First-principles data

GaAl4P5 (space group R3m), +1% biaxial strain in the (0001) plane by GGA-PBEsol => volume 21 Å³ per atom
2H-tungsten disulfide, uniaxially strained by -0.75% along [11-20] by rVV10 => volume 19 Å³ per atom [lab value: unstrained WS2 (P63/mmc): volume 17.68 Å³/atom (diffraction)]
NiPtSi2 (space group Pmn2_1), 12 GPa by GGA-PBE => volume 13 Å³ per atom
GaO6Sc3 (space group R3) by GGA-PBE => volume 11 Å³ per atom
B4Fe5Mn2Pt (space group Pm) by PET-OMat-S (machine-learned potential) => volume 10 Å³ per atom
Cd2CuO4Zn (space group P3m1) by GGA-PBEsol => volume 14 Å³ per atom
ordered VS0.5Se1.5 (space group P3m1) by PBE+D3(BJ) => volume 19 Å³ per atom
ordered In0.5Ga0.5AlO3 (space group Cm), uniaxially strained by -1% along [100] by MACE-MPA-0 (machine-learned potential) => volume 11 Å³ per atom
molybdenum mononitride (space group P6_3/mmc), uniaxially strained by -1.5% along [0001] by GGA-PBE => volume 10 Å³ per atom [lab value: unstrained MoN (P63mc): volume 10.01 Å³/atom (diffraction)]
Al3FePt4 (space group P3m1) by GGA-PBEsol => volume 14 Å³ per atom
WPb2 (space group P6222) by PET-OMAD-S (machine-learned potential) => volume 22 Å³ per atom
ordered Sn0.5Ge0.5Se0.5Te0.5 (space group R3m), uniaxially strained by +1% along [0001] by GGA-PBE => volume 29 Å³ per atom
ordered SrHf0.5Ti0.5O3 (space group P4/mmm), uniaxially strained by -1% along [100] by PET-OMat-S (machine-learned potential) => volume 13 Å³ per atom
AgAs2CuS2 (space group Pmc2_1), uniaxially strained by +0.8% along [100] by PET-OMAD-S (machine-learned potential) => volume 21 Å³ per atom
BaPbRu2O6 (space group P4/mmm) by GGA-PBE => volume 13 Å³ per atom
SSeZr (space group P3m1), uniaxially strained by +2.4% along [11-20] by PET-OMAD-S+D3(BJ) (machine-learned potential) => volume 22 Å³ per atom
Ni3Pd (space group Cmmm) by MEAM (force field) => volume 12 Å³ per atom
Au3In2Sb (space group C2/m) by GGA-PBEsol => volume 21 Å³ per atom
cubic SrZrO3 (space group Pm-3m), +2% biaxial strain in the (111) plane by WC => volume 15 Å³ per atom [lab value: unstrained SrZrO3 (Pnma): volume 13.79 Å³/atom (diffraction)]
YScInN3 (space group P3m1), +0.8% biaxial strain in the (10-10) plane by GGA-PBEsol => volume 13 Å³ per atom
Ba2NbO6Sn (space group P4/mmm), (110)-plane biaxial strain: +1.6% by PET-OMat-S (machine-learned potential) => volume 15 Å³ per atom
ordered Mg0.125Cd0.125Zn0.75O (space group Cm) by GGA-PBEsol => volume 12 Å³ per atom
Mg6Ni16Si7 (space group Fm-3m) by GGA-PBE => volume 12 Å³ per atom
tantalum phosphide (space group P-6m2), (11-20)-plane biaxial strain: -0.75% by GGA-PBE => volume 16 Å³ per atom